monoclinic AlGaAs$_2$(010) surface (Cm, No. 8), thickness t = 17.9 Å by r²SCAN → theoretical smallest direct gap 1.793 eV
fcc iridium(110) surface (Fm$\bar{3}$m, No. 225), thickness t = 4.1 Å by r²SCAN (remark: doubtful) → density of states within about 0.2 eV of the Fermi level 1.647 states/eV per atom
rhombohedral Al$_2$AsSb (R3m, No. 160), $\mathrm{Ni_{Al}}$ (next to 1 As and 3 Sb), 1 in every 14 substituted by GGA-PBE (remark: doubtful) → net spin moment of the cell 0.999 μB, largest spin moment on one atom 0.443 μB
rutile hafnium(IV) oxide(100) surface (P4$_2$/mnm, No. 136), thickness t = 12.1 Å by HSE06@PBE → theoretical band gap 5.81 eV; vs lab value: bulk HfO2 (monoclinic, P21/c): band gap = 5.31 eV (powder, 300 K, diffuse reflectance)
zinc-blende SiGe by GFN1-xTB (tight binding) → bulk modulus 76 GPa
Bi$_4$Sb$_2$Se$_9$, ultrathin sheet by GGA-PBEsol → electron affinity 5.02 eV
monoclinic Ga$_3$AlP$_2$As$_2$ (Cm, No. 8) by HSE06@PBE → theoretical smallest direct gap 2.085 eV
rhombohedral Ag$_3$Al$_4$ (R3m, No. 160) by EAM (force field) (remark: doubtful: it relaxed to a cell whose proportions differ from the given one's by over 8%) → shear modulus (Hill average) 29.79 GPa, Young's modulus (Hill average) 81.07 GPa, elastic constant C11 143.1 GPa, elastic constant C12 77.98 GPa, elastic constant C13 70.91 GPa, elastic constant C33 146.5 GPa
TiHfCN (P4mm) by GGA-PBEsol → density of states within about 0.4 eV of the Fermi level 0.254 states/eV per atom
monoclinic TaNbO$_5$ (Cm, No. 8) by PBE0@PBE → theoretical band gap 5.38 eV
cubic CaB$_6$ (calcium boride) (Pm$\bar{3}$m, No. 221), (110)-oriented surface, thickness t = 14.7 Å by GGA-PBEsol → work function 5.09 eV; vs lab value: CaB6 (Pm-3m): work function = 2.86 eV (thermionic emitter)
Nb2CN (R-3m), (11-20) surface, 6.3 Å film by MACE-MPA-0 (machine-learned potential) → surface energy 2.23 J/m2
monoclinic NbWGeSi$_3$ (Pm, No. 6), $\mathrm{Ga_{Si}}$ (next to 4 Ge, 3 Nb, 1 Si and 2 W), 1 in every 12 substituted by GGA-PBE (remark: doubtful: it includes the strain energy of another functional's geometry) → substitution energy 0.64 eV
trigonal CoPdNi(11$\bar{2}$0) surface (P3m1, No. 156), thickness t = 3.9 Å by r²SCAN → work function 4.43 eV
MnP-type palladium monogermanide (Pnma, No. 62) by GGA-PBEsol → formation energy -0.51 eV/atom
WSSe (Imm2), sheet, 1 layer by PBE+D3(BJ) → electron affinity 3.62 eV
AuAgIn (F-43m), (110) surface, 9.0 Å film by PET-OMat-S (machine-learned potential) → surface energy 0.58 J/m2
tetragonal RuCuAl$_4$ (P4/mmm, No. 123) by MACE-MPA-0 (machine-learned potential) → elastic constant C44 53.57 GPa
YBiSbO4Br (I4/mmm) by MACE-MPA-0+D3(BJ) (machine-learned potential) → volume 16.6 Å³/atom
trigonal GaAlN$_2$ (P3m1, No. 156), $\mathrm{C_{N}}$ (site 5 of 6), C doping level: 5.56% by RPBE (remark: doubtful) → theoretical widest gap near the Fermi level 2.365 eV
zinc-blende gallium monophosphide (F$\bar{4}$3m, No. 216), $\mathrm{Sn_{P}}$, 1 in every 16 substituted by GGA-PBEsol → lattice constant a 5.476 Å, mean distance from the doped site to its 4 nearest neighbours 2.538 Å, change in volume per atom 2.308 %
tetragonal Rb$_3$BrI$_2$(110) surface (P4/mmm, No. 123), thickness t = 9.1 Å by RPBE+D3 (remark: doubtful: it includes the strain energy of another functional's geometry) → surface energy 0.23 J/m2
Si$_3$N$_4$ (trisilicon tetranitride), (0001)-oriented film, around 7 angstroms thick, outermost nitrogen swapped out for arsenic by HSE06@PBE → theoretical smallest direct gap 2.006 eV
HgSbS$_3$, ultrathin sheet by GLLB-SC → theoretical band gap 2.47 eV